Computed values

## TlSiS3 (P-31m), +0.5% biaxial strain parallel to (0001)
LDA results
calculated smallest valence-to-conduction band gap at the same k-point: 0.834 eV

## Na2HfCl4Br2 (I4/m)
DD-RSH-CAM results
calculated smallest valence-to-conduction band gap at the same k-point: 6.722 eV

## ordered Ga0.25Al0.75P (P3m1), in the unit cell of GaAl3As4
HSE06 results
calculated smallest valence-to-conduction band gap at the same k-point: 2.303 eV

## PdF4 (Fdd2), +2.4% biaxial strain parallel to (001)
optB88-vdW results
calculated smallest valence-to-conduction band gap at the same k-point: 0.827 eV

## Cd3NCl2I (Pm)
r²SCAN+rVV10 results
calculated smallest valence-to-conduction band gap at the same k-point: 1.281 eV

## ordered AlP0.2As0.4Sb0.4 (Imm2)
optB86b-vdW results
calculated smallest valence-to-conduction band gap at the same k-point: 0.949 eV

## Al2NP (R3m)
HSE06 results
calculated smallest valence-to-conduction band gap at the same k-point: 0.328 eV
harmonic mean of the directional hole effective masses: 0.355 mₑ

## CuAgZnSiTe4 (I-4)
HISS results
calculated smallest valence-to-conduction band gap at the same k-point: 1.321 eV

## zinc-blende CdTe (F-43m), +2% biaxial strain in the (110) plane
HSE06 results
calculated smallest valence-to-conduction band gap at the same k-point: 1.309 eV
measured: unstrained CdTe (sphalerite, F-43m): band gap = 1.5 eV (at Γ)

## gamma-P3N5, at p = 8 GPa
PBEsol results
calculated smallest valence-to-conduction band gap at the same k-point: 3.002 eV

## Se (P3121)
HSE06+D3(BJ) results
calculated smallest valence-to-conduction band gap at the same k-point: 1.231 eV
measured: smallest direct gap = 1.95 eV (at an unstated temperature)

## antifluorite Ca2Sn, -1% uniaxial strain parallel to [001]
PBEsol results
calculated smallest valence-to-conduction band gap at the same k-point: 0.615 eV
measured: unstrained Ca2Sn (PbCl2 type, Pnma): band gap = 0.9 eV

## Al2GeS (I-42d)
HSE06 results
calculated smallest valence-to-conduction band gap at the same k-point: 2.143 eV
harmonic mean of the directional hole effective masses: 0.537 mₑ

## KScO2 (P63/mmc)
SCAN+rVV10 results
calculated smallest valence-to-conduction band gap at the same k-point: 4.770 eV

## GaAlAsSb (Pmc21)
SCAN0 results
calculated smallest valence-to-conduction band gap at the same k-point: 1.649 eV

## In4Ga2P3As3 (P3m1), at 1 GPa
GW (G0W0 from HSE06) results
calculated smallest valence-to-conduction band gap at the same k-point: 1.068 eV

## orthorhombic Cu2ZnSiS4, +2.25% uniaxial strain parallel to [001]
PBEsol+D3(BJ) results
calculated smallest valence-to-conduction band gap at the same k-point: 1.267 eV
measured: unstrained Cu2ZnSiS4 (wurtz-stannite, Pmn21): smallest direct gap = 3.32 eV (300 K)

## Be2CdZn2S5 (R3m)
HSE06 results
calculated smallest valence-to-conduction band gap at the same k-point: 3.243 eV

## Ag2MgSnS3Se (Cm)
HSE06 results
calculated smallest valence-to-conduction band gap at the same k-point: 1.478 eV
harmonic mean of the directional hole effective masses: 0.492 mₑ

## ScGaAl2N4 (P-42m), +1.5% biaxial strain in the (001) plane, other dimensions held
LDA results
calculated smallest valence-to-conduction band gap at the same k-point: 3.137 eV

## FeSi-type RuSi (P213)
PBE0 results
calculated smallest valence-to-conduction band gap at the same k-point: 1.494 eV
measured: band gap = 0.26 eV (electrical transport)

## Al4N3P (P-43m)
revPBE0 results
remark: doubtful
calculated smallest valence-to-conduction band gap at the same k-point: 1.425 eV

## LiTaF6 (Fm-3m)
PBE0 results
calculated smallest valence-to-conduction band gap at the same k-point: 9.158 eV

## Zn3SeTe2 (Imm2)
PBEsol results
calculated smallest valence-to-conduction band gap at the same k-point: 1.031 eV

## ordered K0.25Rb0.75ClF (Amm2), +1.8% shear, axes [001] and [100]
vdW-DF-C09 results
calculated smallest valence-to-conduction band gap at the same k-point: 2.744 eV

## B2PAs (I-42d)
HSE06 results
calculated smallest valence-to-conduction band gap at the same k-point: 2.091 eV

## Ca3CdO4 (Pmmm)
M06 results
calculated smallest valence-to-conduction band gap at the same k-point: 4.770 eV

## Sr2LaTaO6 (R-3), on the lattice of Ba2LaTaO6
HSE06 results
calculated smallest valence-to-conduction band gap at the same k-point: 5.417 eV

## ordered Ge0.7Si0.3 (R3m), +2.4% biaxial strain parallel to (11-20)
PBEsol results
remark: doubtful: the gap is so narrow that the bands may be crossed or inverted
calculated smallest valence-to-conduction band gap at the same k-point: 0.219 eV

## Al7As5Sb2 (R3m), at p = 1.5 GPa
HISS results
calculated smallest valence-to-conduction band gap at the same k-point: 1.824 eV

## CdHgZnSe3 (Imm2)
RS-DDH results
calculated smallest valence-to-conduction band gap at the same k-point: 0.963 eV

## ordered In0.4Al0.6As0.6P0.4 (Imm2), at p = 8 GPa
r²SCANh results
calculated smallest valence-to-conduction band gap at the same k-point: 2.004 eV